Relaxed structures from a DFT study of C on Ta's site in SrBi2Ta2O9 (Cmc21)

They can include metastable forms and reference structures, such as a clean host or a free molecule. Learned potentials proposed many of the starting structures, and made any amorphous part.

A periodic cell (Bi16CO72Sr8Ta15, charge +3), relaxed in r2SCAN with forces of up to 0.39 eV/Å left:
112
Lattice="0 0 -11.1166 0 11.1055 -5.5583 12.5713 -2.7764 0" pbc="T T T"
O 10.616 8.407 -15.397
O 6.366 8.383 -15.13
O 8.656 4.507 -14.129
O 0.042 6.675 -14.052
O 3.976 7.284 -14.109
Ta 10.521 4.206 -14.003
Ta 2.104 7.001 -14.005
Sr 0.013 9.797 -14.016
Bi 5.031 4.049 -13.565
Bi 7.566 6.771 -13.527
Bi 5.104 9.514 -13.533
O 2.131 5.473 -12.653
O 10.623 8.355 -12.691
O 1.704 2.73 -12.584
O 10.544 2.767 -12.65
O 10.916 5.557 -12.641
O 1.734 8.24 -12.6
O 6.293 2.703 -12.351
O 6.287 5.469 -12.31
O 6.376 8.228 -12.293
O 3.981 9.369 -11.375
O 8.594 1.09 -11.341
O 3.929 3.738 -11.29
Ta 2.103 4.198 -11.263
O 8.672 6.58 -11.338
O 0.091 9.995 -11.292
Sr 12.552 -1.361 -11.223
Ta 10.426 1.399 -11.236
Sr 12.559 4.143 -11.217
Ta 10.504 6.96 -11.238
Ta 2.127 9.659 -11.179
O 0.04 4.318 -11.149
Bi 5.063 1.575 -10.937
Bi 7.471 -1.213 -10.821
Bi 5.058 7.135 -10.771
Bi 7.525 4.353 -10.735
O 10.498 2.838 -9.872
O 2.121 5.558 -9.861
O 10.907 5.616 -9.861
O 1.752 8.327 -9.861
O 10.496 8.386 -9.899
O 10.766 0.023 -9.825
O 2.042 -0.162 -9.642
O 6.237 0.117 -9.578
O 1.766 2.686 -9.62
O 6.218 2.848 -9.539
O 6.274 5.666 -9.52
O 6.315 8.439 -9.546
O 8.492 -1.137 -8.454
O 2.886 -0.067 -8.468
O 0.249 1.476 -8.497
Sr 12.359 1.603 -8.458
C 1.29 2.245 -8.485
O 8.616 4.593 -8.54
O 0.028 6.794 -8.469
O 3.979 7.33 -8.529
Ta 10.292 -1.313 -8.438
Ta 10.455 4.257 -8.44
Ta 2.135 6.924 -8.443
Sr 0.017 9.742 -8.435
Bi 7.438 1.312 -8.026
Bi 7.555 6.844 -7.97
Bi 5.034 9.557 -8.03
Bi 5.046 4.167 -7.942
O 1.738 2.698 -7.361
O 2.023 -0.165 -7.296
O 10.8 0.008 -7.095
O 10.49 2.8 -7.106
O 2.143 5.522 -7.108
O 10.877 5.594 -7.057
O 1.757 8.308 -7.06
O 10.498 8.336 -7.09
O 6.251 -0.031 -6.775
O 6.234 2.716 -6.819
O 6.28 5.521 -6.773
O 6.32 8.32 -6.771
O 3.916 3.738 -5.837
O 0.054 4.34 -5.805
Sr 12.568 -1.368 -5.695
O 8.592 1.088 -5.687
Ta 10.424 1.396 -5.656
Sr 12.548 4.151 -5.676
O 8.643 6.635 -5.705
O 3.989 9.361 -5.658
Ta 2.133 9.648 -5.707
O 0.081 10 -5.673
Ta 2.082 4.194 -5.637
Ta 10.486 6.97 -5.64
Bi 7.527 -1.162 -5.221
Bi 4.992 1.606 -5.181
Bi 5.024 7.148 -5.164
Bi 7.573 4.361 -5.142
O 1.721 2.74 -4.361
O 2.175 0.019 -4.332
O 10.883 0.038 -4.307
O 10.544 2.815 -4.337
O 2.151 5.501 -4.303
O 10.909 5.591 -4.292
O 1.723 8.257 -4.324
O 6.244 0.092 -3.975
O 6.299 2.889 -3.996
O 6.267 5.631 -3.968
O 8.628 -0.981 -2.961
O 3.952 1.828 -2.965
Ta 10.474 -1.352 -2.888
O 0.03 1.169 -2.924
Ta 2.107 1.409 -2.88
Sr -0.001 4.164 -2.89
Bi 7.553 1.23 -2.48
O 2.181 -0.012 -1.498
O 10.871 0.013 -1.508
O 6.232 -0.013 -1.223

A periodic cell (Bi16CO72Sr8Ta15, charge +2, atomic moments summing to 0.8 μB), relaxed in r2SCAN with forces of up to 0.86 eV/Å left:
112
Lattice="0 0 -11.1166 0 11.1055 -5.5583 12.5713 -2.7764 0" pbc="T T T"
O 10.525 8.332 -15.388
O 1.676 8.475 -15.343
O 6.29 8.423 -15.116
O 12.501 3.988 -14.089
O 8.569 4.478 -14.071
Ta 2.093 7.002 -14.095
O 3.945 7.332 -14.114
Ta 10.422 4.104 -13.976
Sr 12.352 6.747 -13.961
Bi 5.071 4.048 -13.598
Bi 7.52 6.814 -13.528
Bi 4.992 9.561 -13.544
O 2.04 5.515 -12.767
O 10.498 8.27 -12.683
O 10.591 2.676 -12.622
O 10.761 5.467 -12.579
O 1.657 8.26 -12.593
O 1.755 2.703 -12.534
O 6.336 2.717 -12.382
O 6.264 5.505 -12.328
O 6.287 8.27 -12.341
O 4.011 3.846 -11.46
Ta 2.163 4.25 -11.37
O 3.912 9.367 -11.386
O 0.024 9.981 -11.353
O 8.653 1.009 -11.243
Ta 10.471 1.311 -11.171
Sr 0.032 1.36 -11.215
Sr 12.54 4.094 -11.207
O 8.595 6.609 -11.245
Ta 10.442 6.919 -11.189
Ta 2.043 9.637 -11.214
O 0.154 4.239 -11.053
Bi 5.038 1.655 -10.932
Bi 7.427 -1.184 -10.824
Bi 5.019 7.16 -10.761
Bi 7.522 4.383 -10.745
O 2.232 5.689 -9.989
O 10.532 2.778 -9.88
O 10.924 5.567 -9.853
O 10.498 8.331 -9.854
O 10.898 -0.086 -9.795
O 2.19 0.104 -9.773
O 1.709 8.433 -9.815
O 6.193 0.143 -9.583
O 6.212 2.901 -9.562
O 2.173 2.981 -9.629
O 6.293 8.455 -9.562
O 6.252 5.669 -9.518
O 3.296 2.455 -9.126
C 1.66 0.317 -8.6
O 0.479 0.889 -8.561
O 8.65 4.548 -8.57
O 0.062 6.689 -8.502
Ta 2.116 6.898 -8.452
O 3.951 7.394 -8.526
Ta 10.277 -1.391 -8.419
O 8.496 -1.087 -8.43
Sr 0.102 4.082 -8.384
Ta 10.484 4.163 -8.441
Sr 12.538 6.968 -8.419
Bi 7.47 1.286 -8.013
Bi 5.079 4.173 -7.953
Bi 7.569 6.853 -7.98
Bi 5.018 9.556 -8.036
O 2.201 -0.152 -7.536
O 10.942 -0.103 -7.11
O 10.477 2.735 -7.115
O 2.176 5.511 -7.149
O 10.883 5.528 -7.069
O 10.489 8.3 -7.094
O 1.712 8.303 -7.036
O 1.647 2.818 -6.89
O 6.223 -0.046 -6.796
O 6.249 2.708 -6.831
O 6.312 5.528 -6.777
O 6.303 8.303 -6.783
O 8.638 0.95 -5.85
O 8.61 6.618 -5.785
Sr 0.065 1.392 -5.682
Ta 10.493 1.353 -5.677
O 4.034 3.855 -5.675
Ta 2.151 4.091 -5.688
Sr 12.552 4.137 -5.655
Ta 10.467 6.926 -5.66
O 3.945 9.336 -5.734
Ta 2.096 9.655 -5.733
O 0.005 9.953 -5.677
O 12.512 1.667 -5.647
Bi 7.528 -1.162 -5.267
Bi 5.007 1.617 -5.193
Bi 7.599 4.381 -5.153
Bi 5.028 7.13 -5.2
O 2.12 0.13 -4.468
O 2.031 5.72 -4.399
O 10.871 -0.02 -4.308
O 10.347 2.726 -4.291
O 10.75 5.51 -4.306
O 1.749 2.904 -4.154
O 6.279 0.118 -4.017
O 6.361 2.854 -4.017
O 6.299 5.671 -3.993
O 8.635 -0.999 -2.959
O 3.977 1.757 -2.971
Ta 10.475 -1.363 -2.879
O 0.038 1.159 -2.925
Ta 2.115 1.413 -2.91
Sr 12.552 1.414 -2.933
Bi 7.545 1.225 -2.506
O 2.116 -0.018 -1.522
O 10.92 -0.029 -1.483
O 6.255 -0.034 -1.253

A periodic cell (Bi16CO72Sr8Ta15, charge +3), relaxed in HSE06 with forces of up to 0.20 eV/Å left:
112
Lattice="0 0 -11.1166 0 11.1055 -5.5583 12.5713 -2.7764 0" pbc="T T T"
O 10.549 8.332 -15.418
O 1.692 8.363 -15.414
O 6.266 8.446 -15.124
O 8.622 4.373 -14.147
O 0.001 6.727 -14.083
O 3.927 7.305 -14.145
Ta 10.457 4.089 -14.012
Sr 12.373 6.712 -14.012
Ta 2.085 6.995 -14.027
Bi 5.062 4.035 -13.527
Bi 7.49 6.807 -13.472
Bi 4.994 9.555 -13.46
O 10.581 2.666 -12.671
O 2.103 5.51 -12.709
O 10.522 8.265 -12.719
O 1.747 2.746 -12.61
O 10.791 5.452 -12.631
O 1.696 8.271 -12.635
O 6.269 2.645 -12.379
O 6.311 5.428 -12.337
O 6.256 8.208 -12.348
O 3.912 9.334 -11.386
O 0.057 9.971 -11.41
O 8.685 1.005 -11.318
O 3.948 3.774 -11.326
Ta 2.143 4.231 -11.281
O 8.639 6.601 -11.282
Ta 10.493 1.317 -11.219
Sr 0.095 1.38 -11.152
Sr 12.544 4.108 -11.231
O 0.103 4.288 -11.168
Ta 10.465 6.923 -11.228
Ta 2.051 9.67 -11.207
Bi 5.092 1.586 -10.913
Bi 7.431 -1.212 -10.777
Bi 7.517 4.388 -10.68
Bi 5.012 7.179 -10.69
O 2.204 5.709 -9.975
O 10.554 2.768 -9.892
O 10.926 5.564 -9.887
O 10.545 8.328 -9.901
O 1.693 8.429 -9.86
O 10.897 -0.088 -9.827
O 2.263 0.016 -9.697
O 6.258 0.154 -9.591
O 6.207 2.879 -9.569
O 1.751 2.981 -9.605
O 6.263 8.497 -9.566
O 6.293 5.699 -9.518
O 8.673 4.534 -8.572
O 3.929 7.446 -8.558
Ta 10.277 -1.403 -8.456
O 8.512 -1.124 -8.472
C 1.725 0.262 -8.543
O 0.547 0.747 -8.5
Sr 12.471 1.458 -8.469
O 2.539 2.682 -8.454
Ta 10.492 4.182 -8.458
O 0.066 6.74 -8.515
Ta 2.097 6.931 -8.466
Sr 12.539 6.976 -8.443
Bi 7.421 1.283 -8
Bi 4.99 9.522 -7.97
Bi 5.079 4.159 -7.916
Bi 7.552 6.839 -7.911
O 2.314 -0.109 -7.461
O 1.704 2.919 -7.331
O 10.927 -0.111 -7.143
O 10.544 2.74 -7.132
O 10.903 5.536 -7.089
O 2.197 5.602 -7.122
O 10.522 8.284 -7.137
O 1.689 8.351 -7.078
O 6.258 -0.089 -6.79
O 6.195 2.659 -6.849
O 6.312 5.496 -6.779
O 6.286 8.284 -6.787
O 8.684 0.991 -5.798
Sr 0.078 1.374 -5.761
O 3.936 3.789 -5.832
O 0.082 4.318 -5.836
O 8.645 6.635 -5.789
O 3.922 9.32 -5.78
Ta 10.5 1.322 -5.704
Sr 12.537 4.114 -5.678
Ta 2.113 4.206 -5.66
Ta 10.485 6.931 -5.682
Ta 2.075 9.643 -5.727
O 0.034 9.972 -5.657
Bi 7.528 -1.152 -5.182
Bi 5 1.608 -5.131
Bi 7.559 4.374 -5.1
Bi 5.008 7.157 -5.125
O 10.943 -0.021 -4.351
O 2.121 0.087 -4.446
O 10.563 2.713 -4.351
O 2.091 5.605 -4.373
O 1.746 2.808 -4.347
O 10.792 5.497 -4.34
O 6.326 0.169 -4.006
O 6.272 2.931 -4.019
O 6.297 5.682 -3.972
O 8.696 -0.976 -3.012
O 0.054 1.165 -2.961
O 3.94 1.767 -3.012
Ta 10.527 -1.374 -2.903
Ta 2.096 1.414 -2.895
Sr 0.013 4.159 -2.902
Bi 7.565 1.192 -2.43
O 2.116 0.005 -1.515
O 10.941 -0.05 -1.512
O 6.271 -0.046 -1.212

A periodic cell (Bi16CO72Sr8Ta15, charge +2, net moment 1 μB), relaxed in HSE06 with forces of up to 0.27 eV/Å left:
112
Lattice="0 0 -11.1166 0 11.1055 -5.5583 12.5713 -2.7764 0" pbc="T T T"
O 10.57 8.364 -15.451
O 1.666 8.426 -15.374
O 6.26 8.467 -15.119
O 8.614 4.439 -14.185
O 12.521 3.979 -14.087
O 3.92 7.338 -14.1
Ta 10.451 4.096 -14.015
Sr 12.36 6.729 -13.988
Ta 2.083 6.989 -13.965
Bi 5.028 4.043 -13.485
Bi 7.501 6.801 -13.476
Bi 4.99 9.544 -13.467
O 2.05 5.475 -12.838
O 10.434 2.652 -12.736
O 10.502 8.256 -12.747
O 10.773 5.45 -12.631
O 1.648 8.245 -12.58
O 6.264 2.644 -12.357
O 6.308 5.435 -12.338
O 6.256 8.216 -12.343
O 3.978 3.811 -11.444
O 3.892 9.341 -11.399
O 0.032 9.977 -11.389
O 8.689 0.952 -11.343
O 12.556 1.651 -11.337
O 8.629 6.591 -11.279
Ta 10.522 1.337 -11.223
Ta 2.119 4.134 -11.24
Sr 12.545 4.121 -11.22
Ta 10.454 6.926 -11.224
Ta 2.04 9.675 -11.203
Sr 0.133 1.391 -11.149
Bi 5.051 1.623 -10.892
Bi 7.436 -1.17 -10.781
Bi 5.015 7.17 -10.691
Bi 7.495 4.39 -10.647
O 2.161 5.735 -10.051
O 10.499 2.791 -9.927
O 1.703 2.959 -9.935
O 10.916 5.577 -9.878
O 10.513 8.355 -9.939
O 10.942 -0.056 -9.829
O 2.207 0.052 -9.752
O 1.697 8.464 -9.818
O 6.252 0.184 -9.605
O 6.25 8.509 -9.567
O 6.149 2.897 -9.546
O 6.287 5.725 -9.525
C 1.689 0.25 -8.584
O 8.67 4.523 -8.559
O 3.915 7.408 -8.558
Ta 10.304 -1.391 -8.47
O 8.544 -1.072 -8.497
O 0.545 0.815 -8.491
Sr 0.091 4.121 -8.478
Ta 10.494 4.162 -8.465
O 0.059 6.699 -8.542
Ta 2.089 6.893 -8.491
Sr 12.533 6.967 -8.423
Bi 7.398 1.306 -8
Bi 4.975 9.534 -7.951
Bi 7.538 6.839 -7.911
Bi 4.996 4.153 -7.817
O 3.064 2.274 -7.704
O 2.235 -0.27 -7.544
O 2.198 5.441 -7.253
O 10.981 -0.122 -7.152
O 10.563 2.716 -7.165
O 10.505 8.269 -7.184
O 10.897 5.519 -7.091
O 2.012 2.67 -7.042
O 1.69 8.258 -7.038
O 6.253 -0.068 -6.791
O 6.185 2.684 -6.815
O 6.294 5.525 -6.762
O 6.267 8.28 -6.789
O 0.136 4.302 -5.888
O 8.71 0.987 -5.833
O 8.644 6.655 -5.801
O 3.91 9.349 -5.802
Ta 10.518 1.323 -5.729
Sr 0.059 1.375 -5.694
O 4.001 3.977 -5.704
Sr 12.511 4.12 -5.66
Ta 10.483 6.936 -5.694
Ta 2.056 9.606 -5.72
O 0.025 9.974 -5.714
Ta 2.144 4.272 -5.575
Bi 7.521 -1.156 -5.172
Bi 5.026 1.61 -5.097
Bi 7.552 4.377 -5.091
Bi 5.026 7.15 -5.125
O 2.126 0.146 -4.523
O 2.054 5.762 -4.452
O 10.949 0.005 -4.354
O 10.571 2.742 -4.404
O 10.79 5.535 -4.351
O 1.772 2.883 -4.295
O 6.322 0.175 -4.012
O 6.308 2.918 -3.998
O 6.311 5.72 -3.984
O 8.69 -0.969 -3.036
O 0.045 1.143 -3.025
O 3.942 1.749 -2.982
Ta 10.524 -1.365 -2.905
Ta 2.092 1.405 -2.893
Sr -0.001 4.186 -2.857
Bi 7.576 1.21 -2.391
O 2.093 -0.039 -1.574
O 1.701 2.738 -1.56
O 10.939 -0.072 -1.52
O 6.256 -0.054 -1.227

A periodic cell (Bi16CO72Sr8Ta15, charge +1), relaxed in HSE06 with forces of up to 0.42 eV/Å left:
112
Lattice="0 0 -11.1166 0 11.1055 -5.5583 12.5713 -2.7764 0" pbc="T T T"
O 10.289 8.373 -15.512
O 1.684 8.401 -15.409
O 6.34 8.433 -15.105
O 8.685 4.465 -14.23
O 0.028 6.749 -14.076
O 3.949 7.367 -14.103
Ta 10.539 4.181 -14.034
Sr -0.001 9.79 -14.011
Ta 2.1 7.007 -13.949
Bi 5.001 3.958 -13.471
Bi 7.543 6.74 -13.499
Bi 5.071 9.486 -13.449
O 10.48 2.722 -12.764
O 2.088 5.512 -12.792
O 10.863 5.518 -12.656
O 10.27 8.249 -12.694
O 1.683 2.74 -12.62
O 1.698 8.3 -12.591
O 6.268 2.632 -12.356
O 6.335 5.383 -12.367
O 6.31 8.17 -12.323
O 8.63 1.052 -11.384
O 3.974 3.801 -11.428
O 3.912 9.38 -11.371
O 0.028 10.012 -11.404
O 12.562 1.663 -11.318
Ta 10.472 1.383 -11.249
Ta 2.12 4.131 -11.203
O 8.641 6.465 -11.242
Sr 0.004 6.93 -11.229
Ta 10.454 6.912 -11.224
Ta 2.067 9.712 -11.189
Sr 0.121 1.446 -11.002
Bi 5.05 1.511 -10.857
Bi 7.525 4.349 -10.729
Bi 5.01 7.125 -10.67
Bi 7.613 -1.194 -10.647
O 2.161 5.745 -10.024
O 10.782 0.048 -9.891
O 10.511 2.843 -9.942
O 10.958 5.589 -9.861
O 10.507 8.368 -9.949
O 1.727 3.002 -9.842
O 1.701 8.484 -9.822
O 2.187 0.003 -9.707
O 6.286 0.15 -9.609
O 6.204 2.842 -9.574
O 6.248 5.617 -9.556
O 6.281 8.446 -9.572
O 8.524 -0.949 -8.644
Sr 12.478 1.384 -8.628
O 8.681 4.557 -8.566
O 3.926 7.383 -8.615
O 12.288 -1.624 -8.486
C 2.696 0.359 -8.544
O 3.674 1.112 -8.468
O 0.077 6.689 -8.51
Ta 2.1 6.898 -8.469
Ta 10.433 -1.41 -8.421
Ta 10.498 4.194 -8.447
Sr 12.55 7.003 -8.412
Bi 7.48 1.186 -8.045
Bi 5.1 4.045 -7.99
Bi 7.566 6.758 -7.9
Bi 5.051 9.541 -7.922
O 2.133 -0.152 -7.482
O 2.27 5.525 -7.156
O 10.51 8.267 -7.197
O 10.503 2.741 -7.143
O 10.95 5.527 -7.093
O 1.706 8.318 -7.052
O 10.673 -0.004 -7.05
O 6.201 2.598 -6.862
O 6.328 -0.125 -6.769
O 6.297 5.401 -6.836
O 6.27 8.188 -6.795
O 0.901 3.323 -6.655
O 0.119 4.313 -5.9
O 8.659 6.537 -5.879
O 4.027 3.765 -5.78
O 3.931 9.379 -5.756
Sr 12.503 -1.434 -5.665
Ta 10.316 1.367 -5.679
Sr 12.564 4.18 -5.667
Ta 10.48 6.963 -5.677
Ta 2.083 9.646 -5.706
O 0.018 10.049 -5.668
O 8.524 1.18 -5.595
Ta 2.292 4.272 -5.551
Bi 5.095 1.518 -5.197
Bi 7.545 -1.244 -5.119
Bi 7.547 4.299 -5.12
Bi 5.068 7.16 -5.125
O 2.103 0.172 -4.489
O 10.703 2.814 -4.426
O 2.144 5.739 -4.419
O 10.873 0.063 -4.331
O 10.892 5.604 -4.335
O 1.8 2.948 -4.234
O 6.292 0.067 -3.992
O 6.291 2.862 -4.024
O 6.347 5.697 -4.032
O 8.671 -1.019 -3.014
O 0.019 1.194 -3.041
Ta 10.519 -1.358 -2.887
Ta 2.093 1.438 -2.877
O 3.933 1.754 -2.946
Sr 12.569 1.421 -2.829
Bi 7.552 1.188 -2.388
O 2.083 -0.014 -1.561
O 10.902 -0.039 -1.523
O 6.26 -0.067 -1.221

A periodic cell (Bi16CO72Sr8Ta15, charge -1), relaxed in HSE06 with forces of up to 0.41 eV/Å left:
112
Lattice="0 0 -11.1166 0 11.1055 -5.5583 12.5713 -2.7764 0" pbc="T T T"
O 10.313 8.413 -15.59
O 6.283 8.472 -15.12
O 8.681 4.55 -14.178
O 3.918 7.345 -14.174
O 0.006 6.706 -14.103
Sr 0.127 9.87 -14.067
Ta 10.527 4.189 -14.027
Ta 2.069 7.01 -14.03
Bi 5.008 3.999 -13.482
Bi 7.53 6.754 -13.477
Bi 5.018 9.55 -13.459
O 10.464 2.678 -12.822
O 2.061 5.53 -12.84
O 10.261 8.187 -12.78
O 1.717 8.401 -12.714
O 1.666 2.727 -12.635
O 10.907 5.491 -12.642
O 6.319 5.404 -12.358
O 6.246 8.186 -12.353
O 6.228 2.619 -12.336
O 3.965 3.823 -11.459
O 8.645 1 -11.397
O 3.891 9.396 -11.389
O 0.021 10.029 -11.427
O 12.552 1.663 -11.346
O 8.657 6.459 -11.275
Ta 10.505 1.369 -11.237
Ta 2.115 4.166 -11.227
Sr 0.022 6.918 -11.248
Ta 10.477 6.914 -11.248
Ta 2.051 9.723 -11.181
Sr 0.192 1.407 -10.98
Bi 5.045 1.567 -10.838
Bi 7.574 -1.176 -10.652
Bi 7.525 4.358 -10.657
Bi 5.021 7.117 -10.677
O 10.427 2.891 -10.05
O 2.166 5.761 -10.107
O 2.03 -0.096 -10.019
O 10.489 8.412 -10.024
O 1.763 3.005 -9.887
O 10.963 5.611 -9.871
O 1.665 8.431 -9.879
O 10.816 0.091 -9.849
O 6.268 0.178 -9.598
O 6.271 5.673 -9.563
O 6.262 8.47 -9.592
O 6.169 2.861 -9.539
O 8.529 -0.922 -8.649
O 8.678 4.542 -8.608
O 0.023 6.582 -8.618
O 3.905 7.356 -8.591
O 12.298 -1.606 -8.508
Ta 10.523 4.146 -8.487
Ta 2.071 6.89 -8.465
Ta 10.423 -1.427 -8.44
Sr 0.072 3.974 -8.431
Sr 12.558 6.971 -8.41
Bi 7.5 1.196 -7.98
Bi 7.566 6.736 -7.893
Bi 5.006 9.512 -7.904
O 3.756 1.568 -7.845
Bi 4.998 3.982 -7.844
C 2.617 1.412 -7.347
O 2.171 5.36 -7.286
O 10.411 8.195 -7.281
O 10.499 2.669 -7.23
O 2.135 0.234 -7.108
O 10.915 5.452 -7.109
O 1.611 8.193 -7.142
O 10.713 -0.087 -7.033
O 1.878 2.433 -6.989
O 6.312 -0.128 -6.789
O 6.25 2.634 -6.769
O 6.304 5.393 -6.803
O 6.272 8.185 -6.816
O 0.092 4.279 -5.901
O 8.658 6.484 -5.869
O 12.511 7.219 -5.823
O 3.941 9.285 -5.837
Sr 12.536 -1.367 -5.684
O 8.608 1.1 -5.701
Ta 10.43 1.366 -5.692
O 3.952 3.811 -5.749
Sr 12.539 4.118 -5.684
Ta 10.505 6.944 -5.696
Ta 2.091 9.703 -5.689
Ta 2.103 4.178 -5.628
Bi 7.542 -1.204 -5.117
Bi 5.081 1.58 -5.124
Bi 7.579 4.348 -5.124
Bi 5.043 7.161 -5.134
O 10.576 2.875 -4.468
O 2.1 5.637 -4.462
O 2.1 0.101 -4.414
O 1.624 8.302 -4.391
O 10.896 0.085 -4.298
O 1.706 2.85 -4.276
O 10.91 5.637 -4.316
O 6.319 0.12 -4.003
O 6.299 2.909 -3.983
O 6.357 5.72 -4.021
O 12.564 -1.631 -3.021
O 8.667 -0.982 -3.033
O 3.916 1.79 -2.96
Ta 10.519 -1.379 -2.886
Ta 2.081 1.413 -2.875
Sr 12.564 1.405 -2.845
Bi 7.558 1.185 -2.361
O 2.097 -0.115 -1.691
O 10.908 -0.098 -1.501
O 6.23 -0.055 -1.208

A periodic cell (Bi16CO72Sr8Ta15, net moment 1 μB), relaxed in HSE06 with forces of up to 0.26 eV/Å left:
112
Lattice="0 0 -11.1166 0 11.1055 -5.5583 12.5713 -2.7764 0" pbc="T T T"
O 10.333 8.397 -15.564
O 6.305 8.454 -15.11
O 8.681 4.536 -14.195
O 0.014 6.729 -14.107
O 3.934 7.32 -14.148
Sr 0.072 9.853 -14.065
Ta 10.527 4.194 -14.03
Ta 2.081 6.996 -14.022
Bi 5.004 4.002 -13.483
Bi 7.534 6.746 -13.477
Bi 5.021 9.533 -13.445
O 10.479 2.719 -12.785
O 2.051 5.521 -12.826
O 10.897 5.516 -12.654
O 10.25 8.212 -12.748
O 1.72 8.405 -12.728
O 1.674 2.71 -12.64
O 6.321 5.397 -12.351
O 6.249 2.63 -12.348
O 6.261 8.185 -12.339
O 3.966 3.811 -11.464
O 8.635 1.037 -11.401
O 3.894 9.386 -11.386
O 0.016 10.025 -11.421
O 12.548 1.645 -11.337
O 8.652 6.459 -11.265
Sr 0.011 6.912 -11.261
Ta 10.488 1.388 -11.23
Ta 2.111 4.125 -11.238
Ta 10.469 6.912 -11.241
Ta 2.047 9.718 -11.196
Sr 0.063 1.469 -11.045
Bi 5.069 1.566 -10.86
Bi 7.524 4.357 -10.662
Bi 5.009 7.124 -10.689
Bi 7.571 -1.186 -10.646
O 1.699 -0.116 -10.095
O 2.161 5.735 -10.1
O 10.433 2.891 -10.007
O 10.499 8.391 -9.988
O 10.783 0.093 -9.854
O 1.755 2.965 -9.896
O 10.964 5.603 -9.869
O 1.667 8.427 -9.888
O 6.265 0.169 -9.602
O 6.272 5.685 -9.562
O 6.268 8.463 -9.581
O 6.178 2.855 -9.54
O 8.516 -0.932 -8.654
O 8.689 4.561 -8.582
O 0.033 6.599 -8.592
O 3.888 7.354 -8.609
O 12.278 -1.574 -8.48
Ta 10.522 4.16 -8.475
Ta 2.074 6.846 -8.504
Sr 12.548 6.987 -8.451
Ta 10.415 -1.424 -8.43
Sr 0.067 3.954 -8.434
Bi 7.482 1.196 -8.007
Bi 5.059 9.549 -7.954
O 3.75 1.567 -7.885
Bi 7.512 6.752 -7.938
Bi 4.982 3.973 -7.832
C 2.619 1.402 -7.37
O 2.182 5.363 -7.287
O 2.146 0.215 -7.156
O 10.499 2.716 -7.178
O 10.466 8.229 -7.228
O 10.952 5.51 -7.094
O 1.622 8.212 -7.137
O 10.679 -0.059 -7.039
O 1.888 2.414 -6.986
O 6.311 -0.125 -6.786
O 6.252 2.64 -6.769
O 6.28 5.41 -6.8
O 6.254 8.197 -6.819
O 0.102 4.268 -5.906
O 3.953 3.797 -5.76
O 8.633 6.526 -5.829
Ta 2.11 9.583 -5.799
O 0.029 10.035 -5.762
Sr 12.535 -1.37 -5.694
O 8.596 1.106 -5.652
Ta 10.414 1.364 -5.682
Sr 12.529 4.089 -5.677
Ta 10.433 6.935 -5.695
O 3.954 9.387 -5.742
Ta 2.099 4.165 -5.622
Bi 7.556 -1.196 -5.129
Bi 5.071 1.573 -5.134
Bi 7.548 4.317 -5.127
Bi 5.063 7.141 -5.124
O 2.101 5.616 -4.452
O 2.093 0.11 -4.44
O 10.597 2.854 -4.433
O 1.689 8.273 -4.419
O 10.903 0.071 -4.301
O 1.71 2.839 -4.278
O 10.912 5.633 -4.333
O 6.3 0.086 -3.987
O 6.302 2.894 -3.99
O 6.339 5.704 -4.02
O 8.668 -0.996 -3.031
O 0.001 1.149 -2.997
O 3.921 1.789 -2.969
Ta 10.518 -1.369 -2.89
Ta 2.089 1.396 -2.884
Sr 12.562 1.413 -2.85
Bi 7.579 1.192 -2.362
O 2.155 -0.156 -1.728
O 10.883 -0.062 -1.514
O 6.243 -0.048 -1.225
